Calculated properties

r2SCAN predicts that LaPt4Cd in F-43m has a volume of 18.8 Å³ per atom.
HSEsol gives BaMg2Sb2 in P-3m1 a ΔHf of -0.93 eV/atom.
r2SCAN+rVV10 predicts that Tl2SnSb2Se6 in P-3 has a volume of 29.8 Å³ per atom.
HSE06 predicts that Ti5Sn2Se12 in C2/m has a calculated energy band gap of 0.36 eV.
r2SCAN+rVV10 predicts that SrVF6 in R-3 has a calculated energy band gap of 0.76 eV.
r2SCAN+rVV10 predicts that KBi2CuS4 in Cmcm has a ΔHf of -0.66 eV/atom.
PBE predicts that Ta6Ni7Ga6 in P-4m2 has a ΔHf of -0.32 eV/atom.
r2SCAN gives LiCr2F6 in P1 a ΔHf of -2.97 eV/atom.
r2SCANh gives SrCa2Bi2 in Pnma a magnetization M of 0.00 Bohr magnetons per atom.
r2SCAN+rVV10 gives MnI2·2H2O in Pmmm a ΔHf of -0.84 eV/atom. In the lab, MnI2(H2O)2 (phase not stated) shows a formation enthalpy of -201.4 kcal/mol (298 K).
r2SCAN+rVV10 gives MgCdTe2 in Pmc21 a bulk elastic modulus of 40 GPa.
r2SCAN predicts that Ti2Co3Sn2 in R-3m (remark: the magnetic order is undecided) has a magnetization M of 0.15 Bohr magnetons per atom.
r2SCAN predicts that Na3SnNb2N5 in R3m has a volume of 13.2 Å³ per atom.
PBEsol+DMFT at 600 K, paramagnetic gives Bi2CoFeO6 in P4mm (double counting: following, kelvin: 600) an energy gap from paramagnetic DMFT of 2.1 eV, a max. long-lived local moment mz (DMFT, PM phase) of 4.7 Bohr magnetons and a largest DMFT instantaneous local moment m_inst along the spin quantisation axis of 4.70 Bohr magnetons.
r2SCAN predicts that Sc2Rh5CuB2 in I4/mmm has a magnetization M of 0.00 Bohr magnetons per atom.
PBEsol gives antifluorite lithium oxide (compare: elements) a GGA-PBEsol atomic volume of 8.00 Å³ per atom and a PBEsol formation enthalpy ΔHf at 0 K of -1.867 eV/atom. In the lab, it shows a volume of 8.18 Å³/atom (diffraction) and a formation enthalpy of -598 kJ/mol (298 K, Kubaschewski thermochemical tables).
LDA gives ThNi5 in P6/mmm (compare: unasked) a V0 (LDA) of 13.06 Å³ per atom, an E_form calculated within the LDA of -0.420 eV/atom and a largest magnetic moment on any atom from DFT-LDA of 0.00 Bohr magnetons. As measured, it has a volume of 13.96 Å³/atom (diffraction) and a formation enthalpy of -208.8 kJ/mol (high-temperature direct synthesis calorimetry).
PBEsol gives FeCr3S6 in R3 a maximum local magnetic moment of 2.41 Bohr magnetons, a magnetization of 0.29 T and an absolute DOS spin polarization at EF of 42 %.
r2SCAN gives BaFeO2F in Imma a volume of 13.4 Å³ per atom.
r2SCAN+U gives GaF3 in I4/mcm a ΔHf of -2.90 eV/atom. In experiments on GaF3 (hexagonal, R-3c), the formation enthalpy is -1163 kJ/mol.
r2SCAN gives Ti6Nb7Mo3Cu2 in P4mm a volume of 16.4 Å³ per atom.
r2SCAN+U predicts that Sr4MnO5 in Pmn21 has a magnetization M of 0.00 Bohr magnetons per atom.
HSE06 gives magnesium sulfate (MgSO4) in Pmn21 a calculated energy band gap of 7.81 eV.
r2SCAN gives Ta3B4C in R-3m a ΔHf of -0.68 eV/atom.
r2SCAN gives Na6CdSn2 in P-62m a magnetization M of 0.00 Bohr magnetons per atom.
PBEsol gives iron chromium sulfide (FeCr2S4) in Fd-3m a calculated energy band gap of 0.00 eV.
r2SCAN+U predicts that NiOsO3(OH) in Cc has a ΔHf of -1.20 eV/atom.
r2SCAN+rVV10 predicts that TaSBr3 in P-1 has a crystallographic density Dx of 5.22 g/cm³, an energy relative to the most stable decomposition products of 1 meV/atom and a cohesive energy Ec of 4.23 eV/atom.
HSE06 gives Rb2MoBr6 in I4/mmm a calculated min. direct gap of 1.21 eV.
r2SCAN+rVV10 predicts that cesium hexachlorotantalate (CsTaCl6) in F-43m has a crystallographic density Dx of 3.38 g/cm³, an energy relative to the most stable decomposition products of 31 meV/atom and a cohesive energy Ec of 4.02 eV/atom.
PBE gives ZrMn6Sn6 in P6/mmm a calculated energy band gap of 0.00 eV.
HSE06 predicts that Fr2TeAt6 in P63mc has a calculated min. direct gap of 1.59 eV.